InB3N4 in P-4m2 by HSE06 => calculated E$_g$^dir 2.849 eV
tetragonal intermetallic ZrTa$_2$Ga$_4$ in I4/mmm, tetragonal by r²SCAN => E$_{form}$ -0.4 eV atom⁻¹
In2Sc3P3N2 in C2/m by optB86b-vdW => near-Fermi-level density of states (DOS, window half-width ≈ 0.4 eV) 0.162 states/eV per atom
rhombohedral Al$_2$Ga$_3$N$_2$Sb$_3$ in R3m, rhombohedral by r²SCAN => lowest zone-centre optic mode frequency (negative when imaginary) 34.82 cm^-1
orthorhombic Sn$_2$Mn$_4$Mg$_4$SiGe in Imm2, orthorhombic by HSE06 => near-Fermi-level density of states (DOS, window half-width ≈ 0.4 eV) 0.261 states/eV per atom, spin polarization ratio near the Fermi energy -12.36 %, largest atomic spin magnetic moment 4.279 μ_B, Mg$_4$Mn$_4$Si$_3$Ge–Mg$_4$Mn$_4$Sn$_3$Ge mixing energy (I4mm endmembers as reference) 12.54 meV per atom
trigonal cadmium mercury selenide CdHgSe$_2$ in P3m1, trigonal, superlattice with 3/3 periodicity by PBEsol (remark: doubtful) => isotropic average of the lattice thermal conductivity tensor at 300 K 1.314 W/m·K, c-axis component of the lattice thermal conductivity tensor at 300 K 1.011 W/m·K, mean phonon thermal conductivity κ$_{ph}$ at 300 K, excluding phonon-isotope scattering 1.326 W/m·K
SrNiCuSi in P-6m2 by SCAN+rVV10 (remark: doubtful: it includes the strain energy of another functional's geometry) => E$_{form}$ -0.4 eV atom⁻¹
Pb₄Sn₂SeSTe₄ in C2 by PET-OMAD-S (machine-learned potential) => E$_{form}$ -0.4 eV atom⁻¹
trigonal zirconium carbide Zr$_2$C in P-3m1, trigonal by PBEsol => volume per atom 17 Å3/atom
monoclinic SnTi$_2$Ca$_2$SiO$_{10}$ in C2, monoclinic, +1.5% (010) biaxial strain by DSH => calculated E$_g$^dir 5.859 eV
Ga5N3As2 in R3m, +2% biaxial strain in the (10-10) plane by HSE06 => volume per atom 16 Å3/atom
Ba4Cu in Pm-3m by PBEsol (remark: doubtful) => electron-phonon mass enhancement parameter λ 0.186, electron mean free path λ (300 K) 5.869 nm
Ba2ScBiO6 in R-3, +1% biaxial strain in the (0001) plane by PBEsol => lowest zone-centre optic mode frequency (negative when imaginary) 44.05 cm^-1
tetragonal calcium aluminum oxide Ca$_3$Al$_2$O$_6$ in I4/mmm, tetragonal by MACE-MPA-0 (machine-learned potential) => E$_{form}$ -3.1 eV atom⁻¹ [expt.: Ca3Al2O6 (Pa-3): formation enthalpy -3587.8 kJ/mol, or -3.3805 eV/atom (298.15 K)]
tetragonal barium vanadium nickel antimonide BaVNiSb$_2$ in I-4m2, tetragonal by PBEsol => elastic stiffness constant C$_{13}$ 49.58 GPa, elastic stiffness constant C$_{33}$ 58.79 GPa, elastic stiffness constant C$_{44}$ 31.80 GPa, largest atomic spin magnetic moment 1.352 μ_B, isotropic Poisson ratio (VRH) 0.315, longitudinal wave speed c$_L$ in a polycrystal 3.631 km s⁻¹
KHBr2 in R-3m by DD-r²SCANH => calculated E$_g$^dir 7.772 eV
La2IrAg in R3m by vdW-DF => E$_{form}$ -0.6 eV atom⁻¹
In6Sb2SeS3 in Amm2 by r²SCAN => E$_{form}$ -0.4 eV atom⁻¹
monoclinic intermetallic Au$_8$MnCu$_3$ in C2/m, monoclinic by r²SCAN => volume per atom 16 Å3/atom
HfSnSe3Te in P3m1 by rVV10 => elastic stiffness constant C$_{33}$ 37.50 GPa, elastic stiffness constant C$_{44}$ 8.72 GPa, isotropic Poisson ratio (VRH) 0.276
orthorhombic intermetallic CoPdNi$_4$ in Cmmm, orthorhombic, +2.25% (001) biaxial strain by r²SCAN+rVV10 => magnetization M 0.9 μ_B/atom
orthorhombic BiPO$_4$ in Cmcm, orthorhombic by HSE06 => volume per atom 14 Å3/atom [expt.: BiPO4 (P21/m): volume 13.44 Å³/atom (diffraction)]
AgCu2PS4 in Pmn21, +1.6% biaxial strain in the (001) plane, other dimensions held by PET-OMat-S (machine-learned potential) => energy relative to the unstrained structure 4.586 meV per atom, average in-plane stress (tensile positive) 2.338 GPa
hexagonal YHCl$_2$ in P6$_3$/mmc, hexagonal by r²SCAN+D3(BJ) => lowest zone-centre optic mode frequency (negative when imaginary) 23.61 cm^-1